Task: estimate the HSE06 result for tetragonal Ga2S2Te (I4_1md) (-2% isotropic strain within the (110) plane).
Answer: calculated smallest direct gap 3.039 eV

Experimentally, TiO2 (P42/mnm) at ambient pressure has a volume of 10.39 Å³/atom (300 K, diffraction).
Q: What does PBEsol+U give for TiO2 (P63/mmc) (at 2 GPa)?
A: The volume is 24.3 Å³/atom.

Task: estimate the rev-vdW-DF2 result for trigonal SnPtS4 (P3m1) (-1% isotropic strain within the (0001) plane).
Answer: lattice constant a 3.585 Å, lattice constant c 11.27 Å, density 5.851 g/cm³, mean distance to the nearest neighbour 2.484 Å, shortest distance from Pt to its first shell of neighbours 2.403 Å and longest distance from Pt to its first shell of neighbours 2.407 Å

Q: What does optB88-vdW give for orthorhombic molybdenum tetraboride (Immm)?
A: The formation energy is -0.15 eV/atom.

Q: What does DD-r²SCANH give for orthorhombic Al5As3Se3 (Pmm2) (pressurized to 1 GPa)?
A: The calculated smallest direct gap is 2.320 eV.

Task: estimate the r2SCAN result for tetragonal ZrPd8 (I4/mmm) (pressurized to 2 GPa).
Answer: density of states within about 0.2 eV of the Fermi level 0.875 states/eV per atom

Task: estimate the r2SCAN result for rhombohedral AuCuBr6 (R-3) (-3% isotropic strain within the (0001) plane).
Answer: energy relative to the unstrained cell 4.296 meV/atom and mean in-plane stress, positive in tension -0.861 GPa

Task: estimate the r2SCAN result for monoclinic Mo4CrW5Co2 (C2/m) (lattice fixed to that of Mo4Mn5CrCo2).
Answer: mean distance to the nearest neighbour 2.422 Å and mean distance from the W site to its 6 nearest neighbours 2.335 Å

Q: What does r²SCAN+rVV10 give for Mo2TiSe6 (C2/m)?
A: The density is 6.101 g/cm³, the mean distance to the nearest neighbour is 2.515 Å, the lattice constant a is 14.43 Å, the lattice constant b is 3.376 Å, the lattice constant c is 8.614 Å and the β of the conventional cell is 112.2 °.

Task: estimate the HSE06 result for cubic WRh3 (Pm-3m).
Answer: density of states within about 0.2 eV of the Fermi level 0.510 states/eV per atom and mean Fermi velocity 5.035 10⁵ m/s

Q: What does PBEsol give for orthorhombic Hf3WCo2Ge3 (Amm2)?
A: The formation energy is -0.62 eV/atom.

Q: What does r2SCAN give for Ti2Br5I (Amm2) (remark: doubtful: it includes the strain energy of another functional's geometry)?
A: The formation energy is -1.50 eV/atom.

Q: What does LDA give for tetragonal SrTe3 (P-42_1m) (pressurized to 2 GPa) (remark: doubtful: the k-points may have missed a band edge, or a crossing of bands)?
A: The calculated band gap is 0.48 eV.

Task: estimate the PBEsol result for tetragonal V2Sb (I4/mmm).
Answer: volume 15.3 Å³/atom

Task: estimate the PBEsol result for tetragonal Sr2TaO4 (I4/mmm) (uniaxially strained by +1.5% along [100]).
Answer: density of states within about 0.2 eV of the Fermi level 0.345 states/eV per atom, energy relative to the unstrained cell 2.498 meV/atom and uniaxial stress, positive in tension 3.878 GPa

Q: What does r2SCAN give for tetragonal TaNbPt (P4/nmm)?
A: The reflectance at 589 nm is 51.73 %, the refractive index at 589 nm is 3.623, the extinction coefficient at 589 nm is 2.941, the refractive index at 193 nm is 1.457 and the extinction coefficient at 193 nm is 2.862.

Q: What does r2SCAN give for RhAu4 (Immm)?
A: The formation energy is 0.10 eV/atom.

Q: What does r²SCAN+D3(BJ) give for monoclinic Sn2PtS4Se2 (C2/m)?
A: The mean electron effective mass is 0.35 m_e.

Task: estimate the r²SCAN+D3(BJ) result for monoclinic ZrSeTe (C2/m) (uniaxially strained by +0.8% along [010]).
Answer: lattice constant a 14.44 Å, lattice constant b 3.922 Å, lattice constant c 6.719 Å, density 5.762 g/cm³, mean distance to the nearest neighbour 2.756 Å and shortest distance from Zr to its first shell of neighbours 2.681 Å

Q: What does HSE06 give for orthorhombic ZnNiO2 (Pmmm) (remark: doubtful: it includes the strain energy of another functional's geometry)?
A: The formation energy is -1.44 eV/atom.

Q: What does LDA give for SnGeO4 (Cmmm)?
A: The hole mass (harmonic mean over directions) is 1.330 m_e.

Task: estimate the PBEsol result for tetragonal MnPtPdNi5 (P4/mmm).
Answer: density 11.43 g/cm³, mean distance to the nearest neighbour 2.496 Å, lattice constant a 3.676 Å, lattice constant c 6.984 Å and mean distance from the Mn site to its 12 nearest neighbours 2.508 Å

Task: estimate the HSE06 result for tetragonal Cu5Zn4Sn (P4/mmm).
Answer: calculated band gap 0.00 eV

Q: What does TASK give for monoclinic Ca2MnS3 (C2/m) (pressurized to 6 GPa)?
A: The largest spin moment on one atom is 4.480 μB.